With HISS, we obtain for ScNi3B2 (space group P6/mmm) a DOS within ~0.4 eV of EF of 0.387 states/eV per atom and a maximum zone-centre vibrational frequency of the computational cell of 688.4 cm-1.

With hybrid DFT (HSE06), we obtain for AlCuSm2 (space group P4/mmm) a DOS within ~0.4 eV of EF of 0.783 states/eV per atom, a spin polarisation in the vicinity of the Fermi level of 27.14 % and a max. atomic spin moment ms of 5.852 Bohr magnetons.

With vdW-DF3-opt2, we obtain for ZnLaAs (space group Cmcm) a DOS within ~0.4 eV of EF of 0.379 states/eV per atom.

With optPBE-vdW, we obtain for Nb2SiGeSe2 (space group P-4m2) a DOS within ~0.4 eV of EF of 0.469 states/eV per atom.

With DFT-PBEsol, we obtain for Ta3C2 (space group P4/mbm) a DOS within ~0.4 eV of EF of 0.407 states/eV per atom, a shear modulus (VRH average) of 157.2 GPa, a polycrystalline Young's modulus (Hill) of 402.4 GPa, a C11 of 509.0 GPa, a C12 of 220.1 GPa and a C13 of 196.7 GPa.

Calculations on Hf2SnNbO8 (space group Cmm2) with DFT-PBEsol yield a DOS within ~0.4 eV of EF of 0.217 states/eV per atom, a shear modulus (VRH average) of 90.88 GPa, a polycrystalline Young's modulus (Hill) of 233.9 GPa, a Poisson's ratio from the Hill-averaged bulk and shear moduli of 0.287, a polycrystalline longitudinal sound velocity of 6.247 km/s and a transverse acoustic velocity vT in polycrystalline form of 3.416 km/s.

With DFT (LDA), we obtain for CoMn3 (space group Pm-3m) (remark: doubtful) a DOS within ~0.4 eV of EF of 1.376 states/eV per atom.

With DFT (r2SCAN), we obtain for NbZrTa8 (space group P-1) a DOS within ~0.4 eV of EF of 1.351 states/eV per atom, a maximum zone-centre vibrational frequency of the computational cell of 172.8 cm-1 and an energy relative to the composition-weighted average of Ta4Nb and Ta4Zr in their I4/m forms of 15.01 meV atom⁻¹.

Calculations on V4W2C5Si (space group P3m1) with hybrid DFT (HSE06) yield a DOS within ~0.4 eV of EF of 0.443 states/eV per atom.

Calculations on Sn2LaSb (space group P4/mmm) with TM yield a DOS within ~0.4 eV of EF of 0.617 states/eV per atom.

With MS0, we obtain for SnMn3N antiperovskite a DOS within ~0.4 eV of EF of 0.722 states/eV per atom, a spin polarisation in the vicinity of the Fermi level of -60.27 % and a max. atomic spin moment ms of 3.420 Bohr magnetons. In the lab, it shows an ordered moment of 2.5 μB (powder, for Mn, 250 K, neutron diffraction).

With DFT (LDA), we obtain for Pd3Zn2Sr (space group P6/mmm) a DOS within ~0.4 eV of EF of 0.320 states/eV per atom.

Calculations on PtPdTa10 (space group C2/m) with DFT-PBEsol yield a DOS within ~0.4 eV of EF of 0.858 states/eV per atom, a shear modulus (VRH average) of 73.24 GPa, a polycrystalline Young's modulus (Hill) of 197.8 GPa, a maximum zone-centre vibrational frequency of the computational cell of 185.6 cm-1, a Poisson's ratio from the Hill-averaged bulk and shear moduli of 0.350 and a polycrystalline longitudinal sound velocity of 4.310 km/s.

Calculations on Ag4SiGeS6 (space group Cm) with DFT-PBEsol yield a DOS within ~0.4 eV of EF of 0.114 states/eV per atom.

Calculations on Ni2ZrMg (space group Immm) with DFT (r2SCAN) yield a DOS within ~0.4 eV of EF of 0.717 states/eV per atom.

With BEEF-vdW, we obtain for CsCl-type nickel monoaluminide a DOS within ~0.4 eV of EF of 0.451 states/eV per atom.

Calculations on GaIn3BNP4 (space group Cm) with DFT (LDA) yield a DOS within ~0.4 eV of EF of 0.049 states/eV per atom.

With DFT (r2SCAN), we obtain for Bi2Sc6SbS3 (space group C2/m) (+0.8% uniaxial strain along [010]) a DOS within ~0.4 eV of EF of 0.475 states/eV per atom, an energy difference ΔE with respect to the unstrained lattice of 0.475 meV atom⁻¹ and a stress along the uniaxial loading direction (positive for tension) of 0.851 GPa.

With DFT (r2SCAN), we obtain for Ag2MnSbS4 (space group I-42m) a DOS within ~0.4 eV of EF of 0.200 states/eV per atom, a spin polarisation in the vicinity of the Fermi level of 12.80 %, a maximum zone-centre vibrational frequency of the computational cell of 278.6 cm-1 and a max. atomic spin moment ms of 4.175 Bohr magnetons.

Calculations on V2WTaS8 (space group P3m1) with r²SCAN+rVV10 yield a DOS within ~0.4 eV of EF of 0.263 states/eV per atom, a spin polarisation in the vicinity of the Fermi level of -35.24 % and a max. atomic spin moment ms of 1.029 Bohr magnetons.

With DFT-PBEsol, we obtain for Pt8La2SrBa (space group Immm) a DOS within ~0.4 eV of EF of 0.653 states/eV per atom, a shear modulus (VRH average) of 25.33 GPa, a polycrystalline Young's modulus (Hill) of 70.01 GPa, a Poisson's ratio from the Hill-averaged bulk and shear moduli of 0.382, a polycrystalline longitudinal sound velocity of 3.293 km/s and a transverse acoustic velocity vT in polycrystalline form of 1.439 km/s.

Calculations on NbTiHfSe6 (space group R3) with rev-vdW-DF2 yield a DOS within ~0.4 eV of EF of 0.479 states/eV per atom and a maximum zone-centre vibrational frequency of the computational cell of 277.3 cm-1.

With DFT (r2SCAN), we obtain for Ag5Zn3Y2Ba2 (space group P1) a DOS within ~0.4 eV of EF of 0.648 states/eV per atom, a maximum zone-centre vibrational frequency of the computational cell of 163.5 cm-1 and an energy relative to the composition-weighted average of BaYZn4 and BaYAg4 in their Immm forms of -5.427 meV atom⁻¹.

With hybrid DFT (HSE06), we obtain for TaVSn2 (space group Imm2) a DOS within ~0.4 eV of EF of 0.440 states/eV per atom and an energy relative to the composition-weighted average of VSn and TaSn in their P6/mmm forms of 17.94 meV atom⁻¹.

With PBEsol+D3, we obtain for bismuth oxytelluride (Bi2O2Te) (space group I4/mmm) a DOS within ~0.4 eV of EF of 0.082 states/eV per atom.

With DFT (r2SCAN), we obtain for L21 GaRu2Nb a DOS within ~0.4 eV of EF of 0.090 states/eV per atom.

Calculations on TaNiCo4 (space group F-43m) with hybrid DFT (HSE06) yield a DOS within ~0.4 eV of EF of 0.580 states/eV per atom, a spin polarisation in the vicinity of the Fermi level of -47.81 % and a max. atomic spin moment ms of 2.098 Bohr magnetons.

Calculations on Mg2Al3In3 (space group C222) with DFT-PBEsol yield a DOS within ~0.4 eV of EF of 0.399 states/eV per atom, a maximum zone-centre vibrational frequency of the computational cell of 237.1 cm-1 and an energy relative to the composition-weighted average of MgIn3 and MgAl3 in their I4/mmm forms of 60.63 meV atom⁻¹.

Calculations on Cd2N2Se3S3 (space group P1) with DFT (r2SCAN) yield a DOS within ~0.4 eV of EF of 0.179 states/eV per atom.

Calculations on cubic perovskite SrFeO3 (space group Pm-3m) with TPSS yield a DOS within ~0.4 eV of EF of 0.242 states/eV per atom, a spin polarisation in the vicinity of the Fermi level of -31.85 % and a max. atomic spin moment ms of 2.878 Bohr magnetons. When it is measured, the ordered moment is 2.7 μB (cubic perovskite, for Fe, 77 K, stoichiometric, helical order).

Calculations on V3CoIr2 (space group C2/m) with DFT (LDA) yield a DOS within ~0.4 eV of EF of 1.149 states/eV per atom.

With DFT (r2SCAN), we obtain for Ta4Hf4SiGe3 (space group Amm2) a DOS within ~0.4 eV of EF of 0.421 states/eV per atom.